DFT results

PBEsol run on KFeTe2 in C2/c, monoclinic finished: formation energy per atom = -0.41 eV atom⁻¹
PBEsol run on Li3Co2AuO6 in C2/m, monoclinic, in the Li3Co2CuO6 lattice finished: theoretical VBM–CBM gap = 0.00 eV
PBEsol run on Fe4Co3Ni in Cmmm, orthorhombic finished: net spin moment = 2.13 Bohr magnetons per atom
MACE-MPA-0 (machine-learned potential) run on Au3Cu2Ag3 in P-4m2, +1.5% biaxial strain in the (001) plane finished: E(ε) − E(0) = 1.769 meV/atom, average in-plane normal stress (+ tensile, − compressive) = 1.068 GPa
EAM (force field) run on TaW2 in Fmmm, orthorhombic, (001) plane strained biaxially by +2.4% (remark: without LO-TO splitting) finished: top zone-centre optical mode = 199 cm-1
PBE run on Cr2Fe2Zr2Si5 in Ibam, orthorhombic finished: net spin moment = 0.00 Bohr magnetons per atom
WC run on HfSSe in P3m1, trigonal, +3% shear deformation between [0001] and [1-100] finished: theoretical VBM–CBM gap = 0.41 eV
MACE-MPA-0 (machine-learned potential) run on CuPt-ordered In2PAs finished: VRH shear modulus G = 24.11 GPa, Young's modulus (Voigt–Reuss–Hill average) = 63.84 GPa, c11 = 100.1 GPa, c12 = 44.24 GPa, c13 = 37.33 GPa, c33 = 106.0 GPa
SevenNet-0 (machine-learned potential) run on A-type Y2O3 in P-3m1, at 5 GPa finished: volume = 13.4 Å^3/atom; vs experiment: Y2O3 (Ia-3) at ambient pressure: volume = 14.91 Å³/atom (diffraction)
PBE run on LuSi2 in P6/mmm, +0.5% biaxial strain in the (0001) plane finished: volume = 18.4 Å^3/atom; vs experiment: unstrained LuSi2 (P6/mmm): volume = 16.44 Å³/atom (diffraction)
WC run on HfRuTi2O8 in C2/m, monoclinic, in the HfZrTi2O8 lattice finished: theoretical VBM–CBM gap = 0.00 eV
PBEsol run on Ga4NAs2Sb in Pmm2, orthorhombic finished: formation energy per atom = -0.08 eV atom⁻¹
rev-vdW-DF2 run on HfPdS4 in P2/m finished: avg. NN distance at the S site (3 neighbors) = 2.486 Å
PBEsol run on Ga2PSb in R3m, rhombohedral finished: volume = 24.2 Å^3/atom
PET-MAD-S 1.6 (machine-learned potential) run on layered perovskite Sr2MoO4 in I4/mmm, tetragonal, +2.4% uniaxial deformation along [110] finished: E(ε) − E(0) = 3.378 meV/atom, tension-positive uniaxial stress = 3.104 GPa
MACE-MPA-0 (machine-learned potential) run on In4Al2P3Sb3 in P3m1 finished: K0 = 54 GPa
PBEsol run on RbKAs2F12 in P-1, triclinic (remark: without LO-TO splitting) finished: top zone-centre optical mode = 706 cm-1
PBEsol run on sillimanite (Al2SiO5), +1.6% equibiaxial strain in (100), other strain components zero finished: theoretical VBM–CBM gap = 4.72 eV; vs experiment: unstrained Al2SiO5 (Pnma): band gap = 9.1 eV (single crystal, XPS valence edge plus core-level electron energy loss onset)
PBE+U run on Rb2Fe2ZnO4 in C2/c, monoclinic finished: formation energy per atom = -1.52 eV atom⁻¹
r²SCAN+D3(BJ) run on CdZnCl2Br2 in Cm, monoclinic, (100) plane strained biaxially by +3% finished: maximum distance from Zn to its first-shell neighbors = 2.660 Å, perpendicular strain ε⊥ along the (100) normal = -2.363 %
r2SCAN run on antifluorite magnesium plumbide, at a pressure of 4 GPa finished: theoretical minimum direct energy gap = 1.109 eV
PBEsol run on Fe3PtB4 in Imm2, orthorhombic, in the Fe3NiB4 lattice finished: mean nearest-neighbor separation = 1.919 Å, avg. NN distance at the Pt site (7 neighbors) = 2.204 Å
SevenNet-0 (machine-learned potential) run on SnHfSi2O8 in C2, monoclinic finished: lowest optical phonon frequency at Γ (imaginary shown as negative) = 24.31 cm-1
rSCAN run on zinc silicon nitride (ZnSiN2) in R-3m, rhombohedral, (0001) plane strained biaxially by -2% finished: theoretical VBM–CBM gap = 2.98 eV
PBE run on BiIn3PAs3 in Amm2, orthorhombic, in the TlIn3PAs3 lattice finished: average DOS within approximately ±0.2 eV of the Fermi level = 0.211 states/eV per atom
PW91 run on PbSiCSn in P3m1 finished: average DOS within approximately ±0.2 eV of the Fermi level = 0.309 states/eV per atom, ⟨vF⟩ = 7.817 10⁵ m/s
rev-vdW-DF2 run on Mg2Hg2SSeTe2 in P4mm, tetragonal finished: volume = 24.6 Å^3/atom
LDA run on MnFe5Se6 in P-3m1, trigonal, (0001) plane strained biaxially by +1.2% (remark: doubtful) finished: E(ε) − E(0) = 2.908 meV/atom
PBEsol run on La2PbHfO6 in R-3, rhombohedral finished: lowest optical phonon frequency at Γ (imaginary shown as negative) = 77.32 cm-1, average high-frequency dielectric constant = 5.234, static refractive index n(0) averaged over directions = 2.288, Δn (ne − no) = -0.128
PBE run on rubidium hexafluoroplatinate(IV) (Rb2PtF6) in P-3m1, trigonal, +0.75% shear deformation between [11-20] and [1-100] finished: E(ε) − E(0) = 0.040 meV/atom, shear stress = 0.096 GPa
PBE+D3(BJ) run on W4SSe7 in P3m1, trigonal, (0001) plane strained biaxially by -1% finished: theoretical VBM–CBM gap = 0.74 eV
LDA run on Ta3NbC4 in C2/m, monoclinic, +1.6% uniaxial deformation along [010] finished: average DOS within approximately ±0.2 eV of the Fermi level = 0.345 states/eV per atom